Q: What does r²SCAN+rVV10 give for stannite CuZn2GaSe4 in I-42m?
A: The atomic volume is 22.0 Å³/atom.

Task: estimate the r²SCAN+rVV10 result for Cu2 Ge1 S2 Te1 in Imm2.
Answer: atomic volume 20.6 Å³/atom

Q: What does r²SCAN+rVV10 give for chalcopyrite CuBSe2 in I-42d?
A: The atomic volume is 16.7 Å³/atom.

Task: estimate the r2SCAN meta-GGA result for Ag2 Pd2 Zn1 in I4/mmm.
Answer: atomic volume 15.4 Å³/atom

Q: What does HSE06 hybrid DFT give for Ho5 Pt2 Te2 in Cmcm?
A: The atomic volume is 28.4 Å³/atom.

Task: estimate the r²SCAN+rVV10 result for Rb2Te2 in P-62m.
Answer: atomic volume 46.6 Å³/atom

Q: What does r²SCAN+U give for Ca3 Fe1 Mg1 Na1 O14 Si4 in P1?
A: The atomic volume is 12.8 Å³/atom.

Q: What does r2SCAN meta-GGA give for β-LiAl?
A: The atomic volume is 15.9 Å³/atom.

Task: estimate the HSE06 hybrid DFT result for alpha-quartz GeO2 in P3_221.
Answer: atomic volume 14.1 Å³/atom
In the lab, it shows a volume of 13.54 Å³/atom (298 K, diffraction).

Q: What does r²SCAN+rVV10 give for cubic ZrOS?
A: The atomic volume is 15.5 Å³/atom.
In the lab, it shows a volume of 15.40 Å³/atom (diffraction).

Q: What does r2SCAN meta-GGA give for Ge1 Si1 Ti1 in Cmcm?
A: The atomic volume is 15.2 Å³/atom.

Q: What does r2SCAN meta-GGA give for V7Pt in Im-3m?
A: The atomic volume is 13.3 Å³/atom.

Q: What does r²SCAN+rVV10 give for orthorhombic As2O5?
A: The atomic volume is 12.1 Å³/atom.
In the lab, it shows a volume of 12.07 Å³/atom (diffraction).

Q: What does r²SCAN+rVV10 give for As1 K1 Li2 in Pmmn?
A: The atomic volume is 22.9 Å³/atom.

Task: estimate the r²SCAN+rVV10 result for chalcopyrite ZnGeP2 in I-42d.
Answer: atomic volume 19.7 Å³/atom
Experiment gives it a volume of 20.05 Å³/atom (diffraction).

Q: What does DFT (PBEsol) give for L21 ErAu2In?
A: The atomic volume is 20.0 Å³/atom.
Measurements on it find a volume of 20.21 Å³/atom (diffraction).